antiperovskite La3InC: calculated and measured properties

### Lattice constant a
| source | value | notes |
|---|---|---|
| r2SCAN | 5.255 Å | calculated |
| PBE | 5.243 Å | calculated |
| PBEsol | 5.166 Å | calculated |
| measured | 5.197 Å | - |